At the SevenNet-0 (machine-learned potential) level, L12 Mn3Ge [Pm-3m] (remark: without LO-TO splitting) shows a highest phonon wavenumber at q = 0 (without LO–TO splitting) of 227 cm-1.

According to DFT (r2SCAN), SrCaAu2Zn [Imm2] (-1% uniaxial strain parallel to [001]) (remark: without LO-TO splitting) has a highest phonon wavenumber at q = 0 (without LO–TO splitting) of 167 cm-1.

At the DFT (PBEsol) level, Pd9AlIn2 [Immm] (+1.6% biaxial strain in the (001) plane) (remark: without LO-TO splitting) shows a highest phonon wavenumber at q = 0 (without LO–TO splitting) of 247 cm-1.

At the SG4 level, B2 PdAl (biaxial ε∥ = -1.2%, (001) plane) (remark: doubtful: the k-mesh, or the interpolation on it, may be too coarse; without LO-TO splitting) shows a highest phonon wavenumber at q = 0 (without LO–TO splitting) of 249 cm-1.

At the DFT (r2SCAN) level, CrSi2 [Fddd] (+3% biaxial strain in the (001) plane, other dimensions held) (remark: without LO-TO splitting) shows a highest phonon wavenumber at q = 0 (without LO–TO splitting) of 476 cm-1. Experiment gives CrSi2 (P6222) a highest zone-centre phonon of 456 cm⁻¹ (the highest Raman-active mode, at 295 K, by Raman spectroscopy, on a single crystal).

According to DFT (r2SCAN), B1 TaC (-1.5% uniaxial strain parallel to [111]) (remark: without LO-TO splitting) has a highest phonon wavenumber at q = 0 (without LO–TO splitting) of 553 cm-1.

According to hybrid DFT (HSE06), Si4C3Ge [Pmm2] (biaxial ε∥ = +2%, (001) plane) (remark: without LO-TO splitting) has a highest phonon wavenumber at q = 0 (without LO–TO splitting) of 780 cm-1.

At the DFT (PBEsol) level, CuHgAs [P63mc] (remark: without LO-TO splitting) shows a highest phonon wavenumber at q = 0 (without LO–TO splitting) of 205 cm-1.

At the DFT (r2SCAN) level, Rb2Li2SnO4 [C2/m] (remark: without LO-TO splitting) shows a highest phonon wavenumber at q = 0 (without LO–TO splitting) of 648 cm-1.

According to DFT (PBEsol), ScTaO4 [P21/c] (remark: without LO-TO splitting) has a highest phonon wavenumber at q = 0 (without LO–TO splitting) of 851 cm-1.

According to MACE-MPA-0+D3(BJ) (machine-learned potential), In2TeS4 [C2/m] (biaxial ε∥ = -2.25%, (001) plane) (remark: without LO-TO splitting) has a highest phonon wavenumber at q = 0 (without LO–TO splitting) of 343 cm-1.

At the SOGGA level, KAgPo [P4/nmm] (remark: without LO-TO splitting) shows a highest phonon wavenumber at q = 0 (without LO–TO splitting) of 125 cm-1.

At the DFT (PBEsol) level, BeHgCd2S4 [R3m] (in the BeHgZn2S4 lattice) (remark: without LO-TO splitting) shows a highest phonon wavenumber at q = 0 (without LO–TO splitting) of 672 cm-1.

According to rev-vdW-DF2, LuNbAl4 [F-43m] (remark: without LO-TO splitting) has a highest phonon wavenumber at q = 0 (without LO–TO splitting) of 484 cm-1.

According to DFT (r2SCAN), Ca3Ta2O8 [R-3m] (remark: without LO-TO splitting) has a highest phonon wavenumber at q = 0 (without LO–TO splitting) of 923 cm-1.

According to DFT (r2SCAN), Hf6NiGe2 [P-62m] (+0.5% uniaxial strain parallel to [0001]) (remark: without LO-TO splitting) has a highest phonon wavenumber at q = 0 (without LO–TO splitting) of 224 cm-1.